{"compound": "Zr2InN", "space_group": "P63/mmc", "system": "+0.75% biaxial strain in the (0001) plane", "method": "DFT (r2SCAN)", "strain along the (0001) plane normal [%]": -0.621}
{"compound": "tetragonal B2CSe", "space_group": "I-42d, tetragonal", "method": "evGW0@r2SCAN", "calculated E_g [eV]": 1.67}
{"compound": "columbite TiO2", "method": "DFT (r2SCAN)", "a [Å]": 4.546, "lattice parameter b [Å]": 5.513, "c lattice constant [Å]": 4.894, "mass per unit volume [g/cm^3]": 4.325, "average nearest-neighbour interatomic distance [Å]": 1.869, "minimum first-shell coordination distance d_min of Ti [Å]": 1.869, "measured": "a = 4.531, b = 5.501, c = 4.906 Å (powder, on the paper's own axes), density = 4.37 g/cm³ (srilankite)"}
{"compound": "orthorhombic Ca4SSe3", "space_group": "Pmmm, orthorhombic", "method": "DD-r2SCANH", "calculated E_g [eV]": 3.77}
{"compound": "RhGa2", "space_group": "I4/mcm", "method": "DFT (PBEsol)", "ΔE_f [eV per atom]": -0.48}
{"compound": "orthorhombic Al5Sb3Se3", "space_group": "Pmm2, orthorhombic", "method": "DFT (PBEsol)", "remark": "doubtful", "mean electronic dielectric constant ε_∞": 8.562, "zero-frequency electronic refractive index (directional average)": 2.926}
{"compound": "orthorhombic CsZnCuSe2", "space_group": "Cmme, orthorhombic", "method": "DFT (r2SCAN)", "remark": "doubtful", "direction-averaged hole mass m_h (harmonic mean) [m0]": 1.324}
{"compound": "tetragonal CoNiCu4", "space_group": "P4/mmm, tetragonal", "method": "DFT (PBEsol)", "remark": "without LO-TO splitting", "highest-frequency Γ mode without LO–TO splitting [cm^-1]": 280}
{"compound": "orthorhombic NbNi2", "space_group": "Immm, orthorhombic", "method": "DFT (PBEsol)", "ΔE_f [eV per atom]": -0.26}
{"compound": "Al2GaB6", "space_group": "R-3m", "method": "PET-OMat-S (machine-learned potential)", "remark": "without LO-TO splitting", "highest-frequency Γ mode without LO–TO splitting [cm^-1]": 917}
{"compound": "rhombohedral Sn4SSeTe2", "space_group": "R3m, rhombohedral", "system": "under biaxial strain of +3.6% in the (11-20) plane", "method": "DFT (PBEsol)", "V/N [A^3/atom]": 29.2}
{"compound": "InScAl3N5", "space_group": "R3m", "system": "+1.2% uniaxial strain along [0001]", "method": "DFT (PBEsol)", "calculated E_g^dir [eV]": 1.442}